DFT results

- cubic TeS3 (No. 229), (111) face, d_slab = 8.0 Å: PBE mean NN distance 2.469 Å, extent of the slab's atomic coordinates along the surface normal 6.702 Å, shortest interatomic contact 2.357 Å
- orthorhombic SnZrS4 (No. 74): PBE G_VRH 22.30 GPa, VRH Young's modulus 55.47 GPa
- monoclinic LaSrI4 (No. 15): PBE cell length a 10.36 Å, unit-cell parameter b 15.05 Å, cell length c 7.574 Å, mass per unit volume 5.036 g cm⁻³, mean NN distance 3.360 Å, conventional unit cell angle β 124.9 degrees [expt.: b = 14.852 Å (single crystal, 293 K, single-crystal X-ray diffraction, on the paper's own axes)]
- CsBiF6 (R-3), (11-20) surface, 12.4 Å film: PBE+D3(BJ) conduction band minimum below the vacuum level 6.86 eV
- trigonal AlGaInP3 (No. 156), (11-20) face, d_slab = 4.0 Å: WC conduction band minimum below the vacuum level 3.66 eV
- hexagonal MoTaS4 (No. 187), S-site Cl (next to 3 Ta), 25% Cl doping, -1% biaxial strain in the (0001) plane: PBE+D3(BJ) cell length a 3.194 Å, cell length c 12.26 Å, average of the 3 shortest interatomic distances from the doping site 2.516 Å, ΔV/V (per-atom volumes) 1.921 %
- CuPt-type In0.5Al0.5P, (11-20) face, d_slab = 8.0 Å: PBE0@PBE IP 6.30 eV
- GeSiO4 (I41md), (110) surface, 8.6 Å film: r²SCAN calculated minimum vertical band gap 3.603 eV